Computed values

At the r2SCAN level, MgAg2SiSe4 in I-4 shows a modulus of elasticity in shear of 14 GPa and a Young's modulus of elasticity of 39 GPa.
According to r²SCAN+rVV10, MoMg3N4 in Pmn2_1 has a bulk elastic modulus of 130 GPa.
At the r2SCAN level, V6C5 in P3_112 shows a modulus of elasticity in shear of 186 GPa and a Young's modulus of elasticity of 447 GPa.
At the r²SCAN+rVV10 with independent particles and HSE06's gap level, NbLiRb2Se4 in Fddd shows a variation of the optical absorption onset with polarisation of 0.40 eV, an electronic contribution to the relative permittivity at the independent-particle level of 4.81, a photovoltaic efficiency limit for an absorber thickness of 500 nm of 7.4 % and an α at λ = 589 nm of 0.00 per μm.
At the r2SCAN level, Zn6MgSc5 in Immm shows a ΔH_f of -0.37 eV atom⁻¹.
At the HSE06 level, ScLa3S6 in Pnnm shows a calculated bandgap energy of 1.29 eV.
According to PBEsol, MoYC2(102) surface in Pnma has a surface energy γ of 1.93 J m-2.
At the r²SCAN+rVV10 level, the (0001) surface of 1T-GeS2 in P-3m1 shows a surface energy γ of 0.15 J m-2.
According to r2SCAN, Ni5Cs6F16 in Cmce has a ΔH_f of -2.62 eV atom⁻¹.
At the r2SCAN level, InCdPS in Pmn2_1 shows a V/N of 25.6 Å^3/atom.
At the r2SCAN level, rock-salt dysprosium monoselenide shows a modulus of elasticity in shear of 37 GPa and a Young's modulus of elasticity of 97 GPa.
According to r²SCAN+rVV10, double perovskite lanthanum magnesium titanate has a highest Γ-point phonon frequency without LO–TO splitting of 722 cm⁻¹, a position of the strongest Raman peak between 700 and 1400 cm⁻¹ of 722 cm⁻¹, a scattering efficiency S of the strongest band at Raman shifts from 700 to 1400 cm⁻¹ of 110.1 10⁻⁹ per cm and steradian, an area of the dominant Raman band in the 700–1400 cm⁻¹ window normalised to the whole-spectrum area of 13 % and a total Raman scattering efficiency in the 700–1400 cm⁻¹ range (excluding LO modes) of 110.4 10⁻⁹ per cm and steradian. In experiments on it, the highest zone-centre phonon is 722.2 cm⁻¹ (powder, Raman).